DFT results

1. KTP-type KTiO5As: HSEsol lattice parameter a 13.041 Å, lattice parameter b 6.532 Å, c-axis length 10.691 Å; vs measured: a = 13.138, b = 6.582, c = 10.787 Å (diffraction, on the paper's own axes)
2. KI in Fm-3m: r²SCAN0 calculated min. direct gap 5.96 eV; vs measured: band gap 6.0 eV (rocksalt)
3. Heusler Ni2VSn in Fm-3m: HSE06+D3 (remark: in its own antiferromagnetic order) total magnetic moment per atom 0.00 μB per atom
4. ZrSi2 in Cmcm: r²SCANh volume per atom 16.6 Å^3/atom; vs measured: volume 16.79 Å³/atom (diffraction)
5. C14 ScMn2 in P63/mmc: LDA Mn spin moment 0.00 Bohr magnetons
6. SnSr2Se5 in P21212: r²SCAN+D3 E_form -1.40 eV/atom
7. cubic GaSb: rev-vdW-DF2 E_form -0.13 eV/atom; vs measured: formation enthalpy -41.8 kJ/mol (298 K)
8. Nd3Te4 in I-43d: PBEsol volume per atom 29.5 Å^3/atom; vs measured: volume 29.95 Å³/atom (diffraction)
9. Sr-åkermanite (MgSr2Si2O7), single point on the r2SCAN geometry: mTASK calculated energy band gap 7.98 eV; vs measured: optical gap 7.29 eV (powder, 10 K, host exciton peak in synchrotron VUV excitation spectrum)
10. Mg10Si3O14(OH)4 in Pnn2: HSEsol E_form -2.66 eV/atom; vs measured: Mg10Si3O14(OH)4 (superhydrous B, Pnnm): formation enthalpy -9328 kJ/mol (298 K, drop-solution calorimetry)
11. EuZn2P2 in P-3m1: r²SCAN+D4 total magnetic moment per atom 1.40 μB per atom; vs measured: saturation moment per atom 1.4 μB (trigonal anti-La2O3 (CaAl2Si2) type, single crystal, in a saturating field, magnetisation versus field)
12. CdNa2Ge2Se6 in Cc: r²SCANh calculated min. direct gap 2.54 eV
13. quartz-type GaAsO4: r²SCAN calculated energy band gap 4.04 eV
14. LaNi in Cmcm: PBEsol lattice parameter a 3.788 Å, lattice parameter b 10.661 Å, c-axis length 4.296 Å; vs measured: a = 3.907, b = 10.81, c = 4.396 Å (on the paper's own axes)
15. rock salt SrSe: PBEsol rigidity modulus μ of the isotropic aggregate 29.2 GPa, effective isotropic Young modulus Y 72.2 GPa, isotropic Poisson's ratio 0.235, elastic tensor component C11 106 GPa, elastic tensor component C12 14.8 GPa, elastic tensor component C13 14.8 GPa
16. galena (PbS) in Fm-3m: r²SCAN+D4 longitudinal sound velocity 3.69 km s⁻¹, shear-wave speed 2.09 km s⁻¹, Debye characteristic temperature 225 K; vs measured: longitudinal speed of sound 3450 m/s (300 K, ultrasonic pulse-echo), transverse speed of sound 1910 m/s (NaCl type), Debye temperature 225 K (cubic NaCl, calorimetric, 3-D Debye fit to heat capacity, 50 K to room temperature)
17. CuH in P63mc: SCAN rigidity modulus μ of the isotropic aggregate 37.9 GPa, effective isotropic Young modulus Y 103 GPa, isotropic Poisson's ratio 0.358, elastic tensor component C11 173 GPa, elastic tensor component C12 97.9 GPa, elastic tensor component C13 94.2 GPa
18. YbPO4 in I41/amd: revTPSS volume per atom 11.8 Å^3/atom; vs measured: volume 11.52 Å³/atom (diffraction)
19. full-Heusler Pd2LiGe: PBE longitudinal sound velocity 4.34 km s⁻¹, shear-wave speed 1.88 km s⁻¹, Debye characteristic temperature 246 K; vs measured: Debye temperature 244 K (from the heat capacity's T³ term, on a polycrystal)
20. NaCl-type YbSe: MS2 calculated energy band gap 0.00 eV; vs measured: band gap 1.35 eV (lower end of a quoted experimental range)
21. CuLaOS in P4/nmm, single point on the r2SCAN geometry: CAM-B3LYP calculated energy band gap 5.81 eV; vs measured: band gap 3.14 eV (tetragonal layered CuLaOS-type, powder, optical absorption edge)
22. Cu3MgO6H6Cl2 in P-3m1: vdW-DF2 lattice parameter a 6.435 Å, c-axis length 5.925 Å; vs measured: a = 6.273, c = 5.747 Å (293 K, diffraction)
23. calcite-type MnCO3: RPBE calculated min. direct gap 2.80 eV
24. Ga2Y in P6/mmm: B3LYP lattice parameter a 4.220 Å, c-axis length 4.220 Å; vs measured: a = 4.217, c = 4.111 Å (AlB2 type)
25. UB4 in P4/mbm: rVV10 lattice parameter a 7.061 Å, c-axis length 3.986 Å; vs measured: a = 7.075, c = 3.979 Å (UB4 type, X-ray diffraction)
26. Rb2CO3 in P21/c: r²SCAN volume per atom 18.0 Å^3/atom; vs measured: volume 17.97 Å³/atom (diffraction)
27. 1T-ZrSe2: vdW-DF-cx (remark: without LO-TO splitting) top zone-centre optical mode 248 cm^-1
28. marcasite FeTe2 in Pnnm: LAK E_form 0.01 eV/atom; vs measured: formation enthalpy -17.2 kcal/mol (298 K)
29. FeSb2O4 in P42/mbc: BEEF-vdW E_form -1.22 eV/atom
30. Pb4V2O21Se6 in Fdd2: r²SCAN lattice parameter a 12.318 Å, lattice parameter b 25.007 Å, c-axis length 13.100 Å; vs measured: a = 12.215, b = 25.029, c = 13.015 Å (296 K, diffraction, on the paper's own axes)
31. Zn3As2 in P42/nmc: r²SCAN+rVV10 lattice parameter a 8.279 Å, c-axis length 11.672 Å; vs measured: a = 8.32, c = 11.76 Å (Zn3P2 type)
32. scheelite-type CaMoO4 in I41/a: BLYP maximum phonon frequency at Γ with the non-analytical term correction 867 cm^-1